Calculated properties

| compound | space group | system | method | volume [Å³ per atom] | measured |
|---|---|---|---|---|---|
| Cu3Te3I | P-421m | spin-unpolarized | r²SCAN+rVV10 | 26 | - |
| CsRbCu2TiO4 | Ima2 | - | r²SCAN+rVV10 | 18 | - |
| Ca7Pt3 | P63mc | - | DFT (r2SCAN) | 29 | - |
| Cs2Y2S3 | R-3m | - | rev-vdW-DF2 | 32 | - |
| CsBH4 | F-43m | - | r²SCAN+rVV10 | 16 | - |
| L12 ErPt3 | - | - | DFT (r2SCAN) | 17 | volume = 16.63 Å³/atom (diffraction) |
| Sr4ON | P2/m | - | DFT (r2SCAN) | 28 | - |
| ZrInAl2 | I4/mmm | - | DFT (r2SCAN) | 19 | - |
| La3MgGa3Ge2O14 | P321 | - | DFT (r2SCAN) | 13 | - |
| SnWO4 | C2/c | - | hybrid DFT (HSE06) | 15 | SnWO4 (Pnna): volume = 13.65 Å³/atom (diffraction) |
| Li5GeS2 | P-3m1 | - | r²SCAN+rVV10 | 16 | - |
| Y7ThN8 | P4332 | - | DFT (r2SCAN) | 15 | - |
| NiAs-type IrTe | - | - | DFT (r2SCAN) | 20 | volume = 18.09 Å³/atom (diffraction) |
| CaGe3Se6 | R3 | - | DFT (r2SCAN) | 26 | - |
| Li2ZnGeS4 | Pmn21 | - | hybrid DFT (HSE06) | 20 | Li2ZnGeS4 (Pc): volume = 19.84 Å³/atom (296 K, diffraction) |
| Mg3Nb6O11 | P-3m1 | - | r²SCAN0 | 12 | volume = 11.80 Å³/atom (diffraction) |